Simulation summary

According to r2SCAN meta-GGA, cubic spinel ZnGa2O4 (-0.5% axial strain in the [111] direction) has a low-frequency dielectric constant of 10. Experimentally, unstrained ZnGa2O4 (Fd-3m) has a static permittivity of 10.5 (microwave Hakki-Coleman resonator).

According to MACE-MPA-0 (machine-learned potential), chalcopyrite InGaP2 has an atomic volume of 24 Å³ per atom.

According to optB88-vdW, trigonal ZrSn2S4Se2 in P3m1 has an atomic volume of 25 Å³ per atom.

According to DD-r2SCANH, HgGa2Se2Te2 in C2 has a calculated direct band gap of 1.576 eV.